compound & symmetry & expt. & functional & bandgap (r2SCAN, SOC not included) [eV] \\
\hline
trigonal Br$_{6}$CsTiTl & P312, No. 149 & - & DFT (r2SCAN) & 1.67 \\
monoclinic CeK$_{2}$MgSe$_{4}$ & P2/m, No. 10 & - & DFT (r2SCAN) & 1.05 \\
TlBa2AcO5 & Cmc21 & - & DFT (r2SCAN) & 1.38 \\
trigonal BaO$_{6}$PdW & P312, No. 149 & - & DFT (r2SCAN) & 1.84 \\
monoclinic ordered Bi$_{2}$Se$_{2.5}$S$_{0.5}$ & C2/m, No. 12 & - & DFT (r2SCAN) & 0.32 \\
monoclinic C$_{14}$H$_{10}$ClP & P2$_{1}$, No. 4 & - & DFT (r2SCAN) & 3.55 \\
TiP2O7 & P21/c & - & DFT (r2SCAN) & 3.34 \\
orthorhombic C$_{6}$H$_{4}$B$_{2}$O$_{4}$ & Pbca, No. 61 & - & DFT (r2SCAN) & 4.01 \\
trigonal ordered AgGa$_{0.5}$Al$_{0.5}$O$_{2}$ & P$\bar{3}$m1, No. 164 & - & DFT (r2SCAN) & 1.49 \\
tetragonal AuBr$_{2}$Cl$_{4}$Cs$_{2}$Cu & I4/mmm, No. 139 & - & DFT (r2SCAN) & 0.39 \\
tetragonal AcKO$_{4}$Ti & P4/nmm, No. 129 & - & DFT (r2SCAN) & 2.89 \\
triclinic O$_{7}$TaY$_{3}$ & P1, No. 1 & - & DFT (r2SCAN) & 4.00 \\
tetragonal CsH$_{2}$NaPd & I4mm, No. 107 & - & DFT (r2SCAN) & 0.62 \\
post-perovskite magnesium metagermanate & - & MgGeO3 (Pbca): optical gap = 5.68 eV (polycrystal, 295 K, diffuse reflectance) & DFT (r2SCAN) & 3.68 \\
monoclinic C$_{12}$H$_{12}$N$_{4}$O$_{7}$ & P2$_{1}$, No. 4 & - & DFT (r2SCAN) & 2.30 \\
trigonal Se$_{2}$Sr$_{3}$Te & P$\bar{3}$m1, No. 164 & - & DFT (r2SCAN) & 2.17 \\
SrCa5Br12 & C2/m & - & DFT (r2SCAN) & 5.02 \\
tetragonal ordered Sr$_{0.5}$Ca$_{0.5}$SiP$_{2}$ & I$\bar{4}$, No. 82 & - & DFT (r2SCAN) & 1.65 \\
orthorhombic Br$_{7}$In$_{2}$RbSn$_{2}$ & Imm2, No. 44 & - & DFT (r2SCAN) & 1.66 \\
tetragonal Cl$_{2}$F$_{4}$K$_{2}$Pd & I4/mmm, No. 139 & - & DFT (r2SCAN) & 1.69 \\
monoclinic BaSe$_{4}$SrTi & P2$_{1}$/m, No. 11 & - & DFT (r2SCAN) & 2.06 \\
Sr3CaHf4O12 & Pm & - & DFT (r2SCAN) & 4.82 \\
wurtzite gallium arsenide & - & GaAs (phase not stated): band gap = 1.43 eV (near room temperature) & DFT (r2SCAN) & 0.97 \\
orthorhombic InLiO$_{4}$Sn & Imma, No. 74 & - & DFT (r2SCAN) & 2.89 \\